Computed values

scheelite-type ZrGeO₄, ε_biax = +3% in the (001) plane; DFT-PBEsol (remark: without LO-TO splitting); highest optical phonon frequency at Γ 720 cm⁻¹ [experimental value: unstrained ZrGeO4 (I41/a): highest zone-centre phonon 802 cm⁻¹ (powder, Raman spectroscopy)]
B2 CoFe (space group Pm-3m), ε_biax = +1.2% in the (110) plane; hybrid DFT (HSE06) (remark: without LO-TO splitting); highest optical phonon frequency at Γ 276 cm⁻¹
monoclinic praseodymium gallium selenide (PrGaSe₂) (space group Pm); DFT-PBEsol; formation energy -1.32 eV/atom
Sr2CaTe3 (space group P-3m1); DFT-PBEsol; Debye characteristic temperature from elastic data 220.9 K
Pd3PtAl8 (space group Pm-3m); PET-OMAD-S (machine-learned potential); incompressibility 124 GPa
orthorhombic In₄NAs₃ (space group Amm2), ε_biax = -1.5% in the (001) plane; v2-sregTM; density of states N(E) averaged over approximately EF ± 0.2 eV 0.140 states/eV per atom
Pt3Au6ZnHg2 (space group Cmm2), +2% biaxial strain in the (100) plane, other dimensions held; HSEsol; density of states N(E) averaged over approximately EF ± 0.4 eV 0.254 states/eV per atom; E(ε) − E(0) 13.01 meV/atom; direction-averaged in-plane stress σip (positive for tension) 5.840 GPa
ZnPbBiSb (space group Cc); PET-MAD-S 1.6 (machine-learned potential); formation energy 0.02 eV/atom
orthorhombic intermetallic WRu₂Ir (space group Ama2); MACE-MPA-0 (machine-learned potential); incompressibility 387 GPa
tetragonal Fr₂AsOCl₄F (space group I4mm), uniaxial strain ∥ [001]: -1.6%; PET-MAD-S 1.6 (machine-learned potential); lowest q = 0 optical phonon frequency ν_opt (minus sign if imaginary) -57.15 cm⁻¹
hexagonal niobium carbide (NbC) (space group P-6m2); DFT (LDA); density of states N(E) averaged over approximately EF ± 0.2 eV 0.788 states/eV per atom; average Fermi velocity 3.777 10⁵ m/s
rhombohedral cadmium hafnium nitride (CdHfN₂) (space group R-3m), (0001) plane strained biaxially by +1.6%, remaining dimensions unchanged; HSE12; calculated energy gap 3.03 eV